[HSE06@PBE] monoclinic NaOH (space group P21/m): calculated widest gap near the Fermi level = 4.566 eV, calculated gap between filled and empty levels = 4.566 eV
[DFT (PBEsol)] cubic perovskite TiSrO3, point defect Ba_Sr, 1 in 8: calculated widest gap near the Fermi level = 1.867 eV, calculated gap between filled and empty levels = 1.867 eV [experiment: undoped TiSrO3 (Pm-3m): band gap = 3.2 eV (298 K)]
[HSE06@PBE] pseudocubic In2CdSe4, point defect V_Cd^{0}, 28-atom cell: calculated widest gap near the Fermi level = 1.241 eV, calculated gap between filled and empty levels = 1.241 eV, net spin moment of the cell = 2 μB, largest spin moment on one atom = 0.206 μB [experiment: undoped In2CdSe4 (α, P-42m): band gap = 1.55 eV (indirect, photoconductivity)]
[DFT (PBEsol)] Mg3S2Se (space group P3m1), point defect Ag_Mg (next to 3 S and 1 Se), 1 in 12 (remark: doubtful: the moment doesn't fit the electron count, so bands are partly filled on this k-mesh): calculated widest gap near the Fermi level = 2.348 eV, calculated gap between filled and empty levels = 0.000 eV
[r2SCAN meta-GGA] Al2Ga3InN6 (space group Cm), point defect O_N (next to 3 Al and 1 Ga), 1 in 18: calculated widest gap near the Fermi level = 2.016 eV, calculated gap between filled and empty levels = 0.000 eV
[mBJ] stishovite (SiO2): calculated widest gap near the Fermi level = 7.108 eV, calculated gap between filled and empty levels = 7.108 eV [experiment: optical gap = 8.75 eV (single crystal, 290 K, optical absorption threshold)]
[DFT (PBE)] Ba2GeSe2Te2 (space group P21/m), point defect I_Te (site 2 of 2), 1 in 8: calculated widest gap near the Fermi level = 0.477 eV, calculated gap between filled and empty levels = 0.000 eV
[DFT-LDA] SnHfS4 (space group P3m1), point defect As_S (site 4 of 4), 6.25% As: calculated widest gap near the Fermi level = 0.462 eV, calculated gap between filled and empty levels = 0.000 eV
[DFT (PBEsol)] NaO3Cl (space group P-1): calculated widest gap near the Fermi level = 5.079 eV, calculated gap between filled and empty levels = 5.079 eV
[HSE03] TiSi2C3 (space group I-4m2), point defect V_Ti^{0}, 54-atom cell: calculated widest gap near the Fermi level = 0.213 eV, calculated gap between filled and empty levels = 0.000 eV
[HSE06@PBE] HfSiO4 (space group F-43m), point defect V_Si^{0}, 24-atom cell: calculated widest gap near the Fermi level = 2.535 eV, calculated gap between filled and empty levels = 1.306 eV, net spin moment of the cell = 4 μB, largest spin moment on one atom = 0.701 μB [experiment: undoped HfSiO4 (amorphous): band gap = 6.0 eV]
[LDA+U] NbTaLi2O6 (space group R3), point defect Ti_Ta, 1 in 4: calculated widest gap near the Fermi level = 3.231 eV, calculated gap between filled and empty levels = 0.000 eV
[DFT-LDA] magnesite (MgCO3): calculated widest gap near the Fermi level = 4.893 eV, calculated gap between filled and empty levels = 4.893 eV
[HSE06 hybrid DFT] SnZrS4 (space group P3m1), point defect Ga_Sn, 1 in 4: calculated widest gap near the Fermi level = 1.416 eV, calculated gap between filled and empty levels = 0.000 eV
[HSE06 hybrid DFT] Hg2SSe (space group P3m1), point defect V_S^{0}, 36-atom cell: calculated widest gap near the Fermi level = 0.639 eV, calculated gap between filled and empty levels = 0.639 eV
[r2SCAN meta-GGA] TiGe3O8 (space group C2/m), point defect N_O (site 2 of 3), 12.5% N (remark: doubtful): calculated widest gap near the Fermi level = 1.578 eV